Ge2HfO4 (P42/mbc)
functional: MACE-MPA-0 (machine-learned potential)
c44: 21.02 GPa
Hill-averaged Poisson ratio: 0.333

ZnSnSeO6 (P312), using the CdSnSeO6 cell parameters
functional: DFT-PBEsol
remark: doubtful: two programs disagree under PBEsol
n_∞ (orientational average): 2.285

Bi4S3SeTe2 (R3m)
functional: r2SCAN+D3(BJ)
hole effective mass (harmonic mean over directions): 0.666 m₀

Hf4GaSnN2 (P-6m2)
functional: DFT-PBEsol
remark: without LO-TO splitting
ω_max(Γ): 539 cm-1

TiO2 (Pna21)
functional: PET-MAD-S 1.6 (machine-learned potential)
volume: 23 Å³ per atom
lab value: TiO2 (P42/mnm): volume 10.41 Å³/atom (diffraction)

LaNi4Al (Cmmm)
functional: DFT-PBEsol
volume: 14 Å³ per atom

Ba3SrMg2As4 (Cm)
functional: DFT (r2SCAN)
mean nearest-neighbour (NN) distance of barium for a coordination number of 7: 3.448 Å
mean nearest-neighbour (NN) distance of strontium for a coordination number of 7: 3.258 Å

Zr2TaCN (C2)
functional: DFT-PBEsol
volume: 14 Å³ per atom

wurtzite ZnTe (P63mc), +3% [0001] uniaxial strain
functional: DFT-PBEsol
volume: 28 Å³ per atom
lab value: unstrained ZnTe (P63mc): volume 27.59 Å³/atom (diffraction)

RuRh3 (Pmmm)
functional: PET-OMAD-S (machine-learned potential)
ΔH_f: 0.0 eV/atom

ZnS (P3m1), +1.8% shear strain between [0001] and [1-100]
functional: DFT (r2SCAN)
⟨d_NN⟩: 2.331 Å
minimum distance from Zn to its nearest neighbors: 2.329 Å
largest Zn–ligand distance in the first coordination shell: 2.338 Å

InGa4Bi5 (I-4m2), using the InGa4Sb5 cell parameters
functional: DFT (r2SCAN)
⟨d_NN⟩: 2.679 Å
average distance from the Bi site to its 4 nearest neighbors: 2.694 Å

Ag2HgSnSe3S (Cm)
functional: DFT (r2SCAN)
volume: 27 Å³ per atom

TaNi4 (I4/m)
functional: rev-vdW-DF2
N(E) within ~0.2 eV of E_F: 1.186 states/eV per atom

InAlN2 (P3m1), +1.6% [1-100] uniaxial strain
functional: DFT-PBEsol
volume: 13 Å³ per atom

gamma-TaNO, biaxially strained by -2.4% in the (001) plane
functional: DFT-PBEsol
static relative permittivity: 31

Ag3In3Te5Se (Cm)
functional: DFT (LDA)
ΔH_f: -0.2 eV/atom

ScTe (P-6m2)
functional: rSCAN
N(E) within ~0.2 eV of E_F: 1.334 states/eV per atom
Fermi velocity averaged over the Fermi surface: 2.589 10⁵ m/s
ħω_p (directional average): 3.526 eV
intraband plasma frequency ω_p (E ∥ ab): 3.610 eV
unscreened plasma frequency along c: 3.349 eV
ρ × λ (directional average): 12.39 10⁻¹⁶ Ω m²

PbCdSe2 (R3m)
functional: MACE-MPA-0 (machine-learned potential)
volume: 35 Å³ per atom

BaPtZn2Ga (I4mm)
functional: r2SCAN+SOC
volume: 21 Å³ per atom

Ru2Si (Fm-3m)
functional: MACE-MPA-0 (machine-learned potential)
lowest q = 0 optical phonon frequency ν_opt (minus sign if imaginary): 122.3 cm-1

Li2BeSiSe4 (I-4)
functional: DFT (LDA)
hole effective mass (harmonic mean over directions): 0.451 m₀

Nb5CN4 (P-6m2)
functional: MACE-MPA-0 (machine-learned potential)
remark: without LO-TO splitting
ω_max(Γ): 548 cm-1

C15 TiCr2, biaxially strained by +3% in the (001) plane
functional: DFT-PBEsol
N(E) within ~0.2 eV of E_F: 0.576 states/eV per atom
E(ε) − E(0): 20.11 meV per atom
mean in-plane normal stress in the tension-positive convention: 7.842 GPa

Sn2Si3 (Imm2), under 4.5 GPa
functional: DFT-PBEsol
remark: without LO-TO splitting
ω_max(Γ): 473 cm-1

Ga3GeSe2 (Immm)
functional: DFT-PBEsol
Debye temperature from elastic constants: 307.5 K

BaSrV2O7 (C2)
functional: r2SCAN+D3(BJ)
hole effective mass (harmonic mean over directions): 3.136 m₀
highest Γ-point phonon frequency of the simulation cell: 918.3 cm-1

HgPb3STe3 (R3m)
functional: rev-vdW-DF2
ΔH_f: -0.2 eV/atom

r-BN (R3m), -1% biaxial strain in the (0001) plane
functional: rev-vdW-DF2
calculated energy gap: 4.1 eV
lab value: unstrained BN (3-layer polytype, R3m): optical gap 5.95 eV (8 K, micro-photoluminescence)

VInAsF6 (P3)
functional: DFT-PBEsol
c44: 2.90 GPa
maximum atom-resolved spin moment: 2.260 Bohr magnetons
Hill-averaged Poisson ratio: 0.283
polycrystalline longitudinal sound velocity: 2.361 km s⁻¹
S-wave velocity of the polycrystalline material: 1.298 km s⁻¹
Debye temperature from elastic constants: 162.5 K

Mg2YRu2 (I4/mmm)
functional: DFT-PBEsol
lowest q = 0 optical phonon frequency ν_opt (minus sign if imaginary): 76.88 cm-1

Rb2V2BrCl5 (Amm2)
functional: WC
remark: not the ground state; doubtful: it includes the strain energy of another functional's geometry
ΔH_f: -1.5 eV/atom